First-principles data

We ran HSE06 on CuGaTeS (space group Cc) and found that its calculated Eg (direct) is 1.65 eV, its calculated density is 5.30 g/cm3 and its formation energy ΔEcp relative to the most competing phases is 39 meV/atom.
When CrTaO4 (chromium(III) tantalate) (space group I4_1md, #109) is calculated with HSE06, the calculated Eg (direct) is 4.03 eV and the calculated Eg (with SOC) is 3.99 eV. In experiments on CrTaO4 (alloy, P42/mnm), the band gap is 2.82 eV (UV-vis diffuse reflectance).
We ran HSEsol on SbO(AsO4) (space group P212121) and found that its calculated Eg (direct) is 4.17 eV, its calculated density is 4.68 g/cm3 and its formation energy ΔEcp relative to the most competing phases is -74 meV/atom.
We ran HSE06 on As4Cd2SiSn (space group I-4, #82) and found that its calculated Eg (direct) is 0.84 eV.
We ran r2SCAN0 on Sr3Nd4O9 (space group Cc) (remark: 4f levels left out) and found that its calculated Eg (direct) is 6.49 eV.
We ran r2SCAN+U on Mn4O9Ta2 (space group P-3c1, #165) and found that its calculated Eg (direct) is 3.14 eV. As measured, Mn4O9Ta2 (P-3c1) has a band gap of 3.5 eV (powder, UV-vis diffuse reflectance).
We ran HSE06 on rutile titanium(IV) oxide (space group P4_2/mnm, #136) and found that its calculated Eg (direct) is 3.44 eV, its calculated density is 4.29 g/cm3 and its formation energy ΔEcp relative to the most competing phases is 31 meV/atom. Measurements on it find a smallest direct gap of 3.2 eV (rutile) and a density of 4.3 g/cm³ (rutile, 298 K).
When Ga2TeS2 (space group I41md) is calculated with HSE06, the calculated Eg (direct) is 3.17 eV and the calculated Eg (with SOC) is 2.94 eV.
When RbNa2TaO4 (space group I-42m) is calculated with HSE06, the calculated Eg (direct) is 5.70 eV.
When F10HgO2Te2 (space group C2/c, #15) is calculated with HSE06, the calculated Eg (direct) is 4.29 eV.
We ran HSE06 on Sr3WO6 (tristrontium tungstate) (space group P2_1/c, #14) and found that its calculated Eg (direct) is 4.74 eV.
When MnO4Pd (space group P2_1/c, #14) is calculated with HSE06, the calculated Eg (direct) is 1.52 eV and the calculated Eg (with SOC) is 1.52 eV.